Q: What does GGA-PBE give for a (11-20) slab of 211 MAX phase AlZr2C (4.9 Å thick film)?
A: The work function is 2.98 eV.

Q: What does SCAN give for ScAuGe (F-43m)?
A: The electron effective mass is 0.67 m_e.

Q: What does TPSS give for a (100) slab of ordered Ta0.4Nb0.6N (C2) (15.5 Å thick film)?
A: The work function is 3.07 eV.

Task: estimate the WC result for the (101) surface of theta-Al2Cu (I4/mcm) (9.4 Å film).
Answer: density of states within about 0.2 eV of the Fermi level 0.382 states/eV per atom

Q: What does r²SCAN+SOC give for a (100) slab of ThCr2Si2-type Pd2LaAs2 (6.4 Å thick film) (remark: doubtful: it includes the strain energy of another functional's geometry)?
A: The surface energy is 1.14 J/m2.

Q: What does GFN1-xTB (tight binding) give for ordered Al0.25Ga0.75As0.25P0.75 (R3m)?
A: The energy of mixing from AlGa3P4 and AlGa3As4 in the P-43m structure is -17.67 meV/atom.

Q: What does GGA-PBE give for substitutional copper on the manganese site in strontium manganese iron oxide (Sr2MnFeO6) (Fm-3m) (1 out of 4)?
A: The density of states within about 0.4 eV of the Fermi level is 0.371 states/eV per atom, the spin polarisation near the Fermi level is 21.08 %, the net spin moment of the cell is 22.89 μB and the largest spin moment on one atom is 2.848 μB.

Task: estimate the MACE-MPA-0 (machine-learned potential) result for lithium metavanadate (C2/c).
Answer: volume 16.5 Å³/atom

Q: What does GGA-PBEsol give for a (001) slab of scheelite-type silver perrhenate (11.3 Å thick film)?
A: The calculated band gap is 1.76 eV.

Q: What does PBE+D3(BJ) give for a 2D form of ordered GaTeCl0.5I0.5 (P2/m) (2 monolayers)?
A: The electron affinity is 4.06 eV.

Task: estimate the r²SCAN result for a (010) slab of α-PdBi2 (8.7 Å thick film).
Answer: density of states within about 0.2 eV of the Fermi level 0.501 states/eV per atom

Task: estimate the optB88-vdW result for a neutral Mg-on-Mn antisite in Li2MgMn3O8 (R-3m) (56-atom cell).
Answer: net spin moment of the cell 31 μB and largest spin moment on one atom 2.731 μB

Q: What does r²SCAN give for Ge substituting for Al (site 2 of 4) in GaAl2P3 (P1) (1 in 8)?
A: The calculated widest gap near the Fermi level is 1.174 eV and the calculated gap between filled and empty levels is 0.000 eV.

Q: What does HSE give for a neutral gallium vacancy in gallium aluminum oxide (GaAlO3) (R32) (40-atom simulation cell)?
A: The calculated widest gap near the Fermi level is 3.642 eV, the calculated gap between filled and empty levels is 0.935 eV, the net spin moment of the cell is 3 μB and the largest spin moment on one atom is 0.591 μB.
Measurements on GaAlO3 (alloy, R-3c) find a band gap of 6.45 eV (film, XPS energy-loss onset).

Task: estimate the GGA-PBE result for ordered Mg0.5Zn0.5Al2O4 (P1).
Answer: lattice constant a 3.094 Å, lattice constant b 5.344 Å and lattice constant c 8.695 Å

Q: What does r²SCAN give for a neutral silicon vacancy in Si2GeO6 (C2) (36-atom simulation cell)?
A: The net spin moment of the cell is 4 μB and the largest spin moment on one atom is 0.861 μB.